TaCoGe (P4/nmm), +1.5% uniaxial strain along [001], other dimensions held by DFT-r2SCAN => calculated band gap 0.00 eV
tetragonal MgLa₂SiO₆ (I4/m) by DSH => calculated band gap 5.97 eV
trigonal TiTa₂W₃ (P3̄m1) by DFT-HSE06 => calculated band gap 0.00 eV
tetragonal GdCo₂Ge₂ (I4/mmm) by DFT-HSE06 (remark: not the ground state; doubtful: the cell isn't fully relaxed) => calculated band gap 0.00 eV
orthorhombic Mn₅Si (Cmmm), at 2 GPa by PBEsol+DMFT => calculated band gap 0.00 eV
monoclinic Al₃Ga₂Sb₂As₃ (Cm), -1% biaxial strain in the (001) plane by DFT-r2SCAN => calculated band gap 1.20 eV
monoclinic Ag₂VPO₆ (C2/m), at 8 GPa by r2SCAN+D3(BJ)-ATM => calculated band gap 1.89 eV
Ca2HgZn3O6 (P3m1) by MS2 (remark: doubtful: the gap is so narrow that the bands may be crossed or inverted) => calculated band gap 0.13 eV
Be2CuGaSe4 (I-42m) by DFT-HSE06 => calculated band gap 2.76 eV
VHf2S2Se4 (C2) by DFT-HSE06 => calculated band gap 0.00 eV
Cu2HgSiSeS2Te (Cm), -1.5% uniaxial strain along [100] by DFT-HSE06 => calculated band gap 1.20 eV
chalcopyrite cadmium silicon arsenide by r2SCAN+rVV10 => calculated band gap 1.07 eV [measured: band gap = 1.55 eV]
orthorhombic tridymite (SiO2) (C2221), +1.6% uniaxial strain along [100] by GLLB-SC => calculated band gap 10.08 eV [measured: unstrained SiO2 (quartz, P3121): band gap = 9.0 eV (approximate)]
trigonal HfSnSSe₃ (P3m1), at 1.5 GPa by DFT-HSE06 => calculated band gap 1.18 eV
monoclinic Li₂In₂Se₃Te (C2) by DFT-HSE06 => calculated band gap 2.37 eV
trigonal NaLiBe₂Sb₂ (P3̄m1), +1.2% uniaxial strain along [11-20] by DFT-PBEsol => calculated band gap 0.80 eV